DFT results

Formula & Symmetry & Case & Functional & Remark & Result & observed \\
\hline
InGaTe$_3$ & Cc, monoclinic & - & GGA-PBEsol & - & enthalpy of formation -0.3 eV per atom & - \\
ErCu4Ge2 (erbium copper germanide) & #136 & - & r²SCAN & - & shear modulus of elasticity 46 GPa; E 122 GPa & - \\
PbFCl-type zirconium oxysulfide & - & temperature: 300 & Boltzmann equation in the hybrid HSE06 & - & mean phonon thermal conductivity at 300 K from Boltzmann transport with the HSE06 hybrid functional 17.20 W/(m·K); smallest principal value of the HSE06 BTE lattice thermal conductivity tensor at 300 K 11.30 W/(m·K); κ$_L$,max/κ$_L$,min at 300 K (HSE06, BTE) 1.78; mean relative phonon linewidth at 300 K (BTE, HSE06) 0.91 %; wave-like tunneling fraction of κ$_L$ at 300 K from the Boltzmann transport equation with HSE06 1.31 % & - \\
ZnAl2 & P-3m1 & - & rev-vdW-DF2 & - & enthalpy of formation 0.0 eV per atom & - \\
Co$_2$Mn$_3$O$_8$ & Pmn2$_1$, orthorhombic & gap: HSE06, wavelength: 589, thickness: 500 & r2SCAN+U with independent particles and HSE06's gap, where absorption reaches 1 per μm & by direct transitions alone, 0.08 eV above the indirect gap & photon energy at which the absorption coefficient reaches 1 μm⁻¹ 2.44 eV & - \\
Ce$_3$Sn$_5$ (221) surface & Cmcm, orthorhombic & - & r²SCAN & - & E$_{surf}$ 0.7 J/m2 & - \\
TlCuF6 & R-3 & temperature: 300 & Boltzmann equation in the hybrid HSE06 & without scattering by spins & mean phonon thermal conductivity at 300 K from Boltzmann transport with the HSE06 hybrid functional 4.25 W/(m·K); smallest principal value of the lattice thermal conductivity tensor at 300 K (HSE06) 3.69 W/(m·K); ratio of the largest to the smallest principal lattice thermal conductivity at 300 K calculated with the HSE06 hybrid functional 1.46 & - \\
Ba$_2$AgInO$_4$ & P4/mmm, tetragonal & - & r²SCAN & - & enthalpy of formation -2.1 eV per atom & - \\
TiVO$_4$ & I4$_1$md, tetragonal & - & r2SCAN+U & - & shear modulus of elasticity 118 GPa; E 307 GPa & - \\
MgZn$_2$Se$_3$ & Cc, monoclinic & - & DD-RSH-CAM with spin-orbit coupling & - & calculated excess of the smallest direct bandgap over the fundamental bandgap at the DD-RSH-CAM level 0.00 eV & - \\
Ca$_2$CdP$_2$ & Cmc2$_1$, orthorhombic & - & full matrix elements in PBEsol, on HSE06's bands & - & μ$_e$ from full e–ph matrix elements 99 cm2/V·s & - \\
Sc3AsSe2 & Immm & - & r²SCAN & - & atomic volume 20 Å³ per atom & - \\
Hf$_2$PdH$_2$ & I4/mmm, tetragonal & - & r2SCAN, with independent particles & - & extinction coefficient κ of the film at a wavelength of 365 nm 1.58; film RI at 365 nm 2.53 & - \\
cadmium silicon phosphide chalcopyrite (110) surface & - & - & r²SCAN & - & VBM depth below vacuum 5.7 eV & - \\
normal spinel magnesium aluminate & - & temperature: 300, mass of: Mg, mass: 112.4 & Boltzmann equation in r2SCAN, with Mg's mass set to 112.4 & - & off-diagonal share of the phonon thermal conductivity at 300 K from r2SCAN Boltzmann transport with one atomic species assigned a different mass 4.00 %; 4-phonon to total scattering rate ratio τ$_{4ph}$⁻¹/τ$_{tot}$⁻¹ for heat-carrying modes with one element's mass rescaled (phonon BTE, r2SCAN, 300 K) 2.0 %; Λ$_{50}$ at 300 K (phonon BTE, r2SCAN, mass of one element changed) 110.7 nm; κ$_L$ along a at 300 K (BTE, r2SCAN, one element's mass modified) 26.86 W/(m·K); phonon thermal conductivity along the b axis at T = 300 K from r²SCAN Boltzmann transport calculations with the mass of one atomic species modified 26.86 W/(m·K); lattice thermal conductivity along the c axis at 300 K (BTE, r2SCAN, one element's mass modified) 26.86 W/(m·K) & - \\
Ba$_3$Nb$_2$O$_7$ & I4/mmm, tetragonal & - & Boltzmann equation in r2SCAN & without scattering by electrons; metallic, and in good metals electrons carry most of the heat; the lattice part leaves out scattering by electrons, so may be too high & r²SCAN Wiedemann-Franz electronic thermal conductivity κ$_{el}$ at 300 K 36.00 W/(m·K); ratio of the largest to the smallest principal lattice thermal conductivity at 300 K calculated with r2SCAN 2.02; minimum over directions of the r2SCAN lattice thermal conductivity (LTC) at 300 K 3.51 W/(m·K); direction-averaged lattice contribution to the thermal conductivity at 300 K from Boltzmann transport theory at the r2SCAN level 5.90 W/(m·K) & - \\
Li$_2$PdO$_3$ & C2/m, monoclinic & - & HSE & - & calculated band gap 3.3 eV & band gap = 2.29 eV (UV-vis diffuse reflectance) \\
Ag$_2$SnTe$_2$Se & Cmc2$_1$, orthorhombic & - & r2SCAN+rVV10, averaged at 300 K & - & average hole effective mass 1.19 mₑ & - \\
Mg$_3$MoN$_4$ & Pmn2$_1$, orthorhombic & - & r2SCANh & without LO-TO splitting & maximum zone-center phonon frequency (no LO-TO splitting) 901 1/cm & - \\
RhSbTe & P2$_1$3, cubic & - & HSE & - & calculated band gap 0.8 eV & - \\
Nb$_5$Ir (131) surface & Cmmm, orthorhombic & - & r²SCAN & - & E$_{surf}$ 2.5 J/m2 & - \\
ordered Mg$_{0.75}$Zn$_{0.25}$Te & P-43m, cubic & temperature: 300 & HSE & - & largest eigenvalue of the κ$_l$ tensor at 300 K (HSE06 + BTE) 11.29 W/(m·K); mean phonon thermal conductivity κ$_{ph}$ at 300 K for isotopically pure material (Boltzmann transport, HSE06) 11.73 W/(m·K); HSE06-BTE ratio of four-phonon to total scattering for heat-conducting modes at T = 300 K 17.3 %; cutoff MFP giving half of the total lattice thermal conductivity at 300 K by the BTE with the HSE06 hybrid functional 196.1 nm; lattice thermal conductivity along the a axis at 300 K from the Boltzmann transport equation with HSE06 11.29 W/(m·K); lattice thermal conductivity along the b axis at 300 K from the Boltzmann transport equation with HSE06 11.29 W/(m·K) & - \\
CaLa$_2$Ru$_6$P$_6$ & Immm, orthorhombic & - & isotropic Eliashberg theory in r2SCAN & - & T$_c$ (isotropic Migdal–Eliashberg) 1.7 K & - \\
Ca$_4$Bi$_2$O$_9$ & P-3c1, trigonal & - & r2SCANh & - & enthalpy of formation -2.2 eV per atom & - \\